{"formula": "1T-SnSe2", "case": "-2% biaxial strain in the (0001) plane", "xc": "HSE06@PBE", "calculated direct band gap [eV]": 1.761, "measured": "unstrained SnSe2 (CdI2 type (C6), P-3m1): smallest direct gap 1.62 eV (direct transition, optical absorption)"}
{"formula": "trigonal Ge3Br2I4", "sg": "P-3m1", "case": "+1% biaxial strain in the (0001) plane", "xc": "rev-vdW-DF2", "calculated direct band gap [eV]": 1.299}
{"formula": "zinc-blende SiGe", "sg": "F-43m", "case": "+1.5% biaxial strain in the (001) plane", "xc": "DFT-PBEsol", "calculated direct band gap [eV]": 1.231}
{"formula": "trigonal MgZnO2", "sg": "P3m1", "case": "+2% biaxial strain in the (0001) plane, other dimensions held", "xc": "PBEsol+D3", "calculated direct band gap [eV]": 1.745, "measured": "MgZnO2 (alloy, P63mc): band gap 4.5 eV (film)"}
{"formula": "CsAu", "sg": "Pm-3m", "case": "on the lattice of RbAu", "xc": "PBE+D3", "calculated direct band gap [eV]": 0.998}
{"formula": "rhombohedral Sc2InGaO6", "sg": "R3", "case": "+1% biaxial strain in the (0001) plane", "xc": "DFT-HSE06", "calculated direct band gap [eV]": 4.556}
{"formula": "monoclinic Ga5AlP6", "sg": "Pm", "case": "+3% biaxial strain in the (001) plane, other dimensions held", "xc": "DFT (LDA)", "calculated direct band gap [eV]": 1.188}
{"formula": "hexagonal PbBe3O4", "sg": "P-62c", "xc": "DFT-PBEsol", "calculated direct band gap [eV]": 3.367}
{"formula": "α-WO3", "sg": "P4/nmm", "case": "-1.5% biaxial strain in the (110) plane", "xc": "HSE06@PBE", "calculated direct band gap [eV]": 2.207, "measured": "unstrained WO3 (P21/c): smallest direct gap 3.5 eV (direct optical gap, photoelectrochemical)"}
{"formula": "trigonal CdMgSSe", "sg": "P3m1", "xc": "GW (G0W0@PBE)", "calculated direct band gap [eV]": 2.241}
{"formula": "LaSi2TaO8", "sg": "I-4", "xc": "HSE06@PBE", "calculated direct band gap [eV]": 5.101}
{"formula": "trigonal Hf2TiO6", "sg": "P-3m1", "xc": "GW (G0W0@PBE)", "calculated direct band gap [eV]": 3.587}
{"formula": "YScIn2Al2N6", "sg": "P3m1", "xc": "DFT-HSE06", "calculated direct band gap [eV]": 3.115}
{"formula": "rock-salt BaO", "sg": "Fm-3m", "xc": "DFT-PBEsol", "calculated direct band gap [eV]": 1.832, "measured": "smallest direct gap 3.98 eV (NaCl type, single crystal, 2 K, direct gap at X point)"}
{"formula": "BaPbSn2O6", "sg": "I4mm", "case": "on the lattice of BaPbTi2O6", "xc": "revTPSS", "calculated direct band gap [eV]": 2.683}
{"formula": "TiGeO4", "sg": "Cmmm", "case": "on the lattice of SnGeO4", "xc": "RPBE", "calculated direct band gap [eV]": 0.896}
{"formula": "tetragonal MgZn3O4", "sg": "I-42m", "case": "-1.5% biaxial strain in the (001) plane", "xc": "HSE06@PBE", "calculated direct band gap [eV]": 2.983, "measured": "Mg0.25Zn0.75O (alloy, wurtzite, P63mc): band gap 3.8 eV (film, 300 K, optical absorption)"}
{"formula": "tetragonal WTeCrMoO12", "sg": "P4", "xc": "DFT-PBE", "calculated direct band gap [eV]": 0.184}
{"formula": "InGaAlP3", "sg": "Imm2", "xc": "PBE+D3", "calculated direct band gap [eV]": 1.382}
{"formula": "monoclinic Ge5SiN8", "sg": "Pm", "case": "-1% uniaxial strain along [010]", "xc": "HSE06@PBE", "calculated direct band gap [eV]": 4.028}
{"formula": "monoclinic Sc5GaN6", "sg": "C2/m", "case": "on the lattice of Sc5InN6", "xc": "DFT-PBE", "calculated direct band gap [eV]": 0.814}
{"formula": "monoclinic InGa3O6", "sg": "Cm", "case": "at 12 GPa", "xc": "HSE06@PBE", "calculated direct band gap [eV]": 3.870, "measured": "In0.5Ga1.5O3 (alloy, monoclinic beta-Ga2O3 type (dominant), C2/m): band gap 4.55 eV (film)"}
{"formula": "ScGe2SbS5", "case": "2D form, +2% biaxial strain in its plane", "xc": "DFT-PBEsol", "calculated direct band gap [eV]": 0.828}
{"formula": "wurtzite InN", "sg": "P63mc", "xc": "HSE06+SOC", "calculated direct band gap [eV]": 0.670, "measured": "band gap 0.7 eV (300 K, direct)"}